Calculated properties

[r2SCAN meta-GGA] hexagonal Zr3Nb2Sn3 (P63/mcm): V/N = 21.4 A^3/atom
[HSE06 hybrid DFT] PtS (P42/mmc): V/N = 18.6 A^3/atom [experiment: volume = 18.36 Å³/atom (diffraction)]
[r2SCAN meta-GGA] Sc3B3N (P-3m1): V/N = 11.5 A^3/atom
[r2SCAN meta-GGA] tetragonal Fe2GeS4 (I-42m): V/N = 20.8 A^3/atom
[r2SCAN meta-GGA] SrCaVMoO6 (P21): V/N = 11.7 A^3/atom
[r2SCAN meta-GGA] monoclinic Sc2Si4O11 (C2/c): V/N = 11.5 A^3/atom
[r2SCAN meta-GGA] monoclinic Ni2Sc8N8H (C2/m): V/N = 11.0 A^3/atom
[r2SCAN meta-GGA] monoclinic LiCuFeSnS4 (Pm): V/N = 19.5 A^3/atom
[r2SCAN meta-GGA] TaFeB (P-62m): V/N = 11.0 A^3/atom
[r2SCAN meta-GGA] rhombohedral Ba2LaAuO6 (R-3): V/N = 15.9 A^3/atom
[r2SCAN meta-GGA] hexagonal KAgMo6S6 (P-6): V/N = 21.2 A^3/atom
[HSE06+D3] CuInTe2 (I-42d): V/N = 29.0 A^3/atom [experiment: volume = 29.33 Å³/atom (diffraction)]